DFT-PBEsol predicts that La4NiPt3Bi4 (P-43m) has a formation enthalpy of -0.94 eV atom⁻¹.
TM predicts that ZrPtGe (P63mc) has a V/N of 17.5 Å³/atom. Experiment gives ZrPtGe (Pnma) a volume of 16.91 Å³/atom (295 K, diffraction).
HISS gives Cs4Ca2MgZnAs4 (I-42m) an average electron effective mass of 0.20 mₑ.
DFT-r2SCAN gives AgTlSSe (I2₁2₁2₁, no. 24) a formation enthalpy of -0.25 eV atom⁻¹.
PBEsol+D3 predicts that NaMgHgSb (F4̄3m, no. 216) has a V/N of 22.8 Å³/atom.
WC gives BaVF₆ (R3̄m, no. 166) a formation enthalpy of -3.43 eV atom⁻¹.
DFT (LDA) gives Sr₄TeS₃ (Pm3̄m, no. 221) an average electron effective mass of 0.39 mₑ.
HISS predicts that ω-tungsten diboride has a calculated E_gap of 0.00 eV. In the lab, it shows a band gap of 0 eV (metallic, no gap).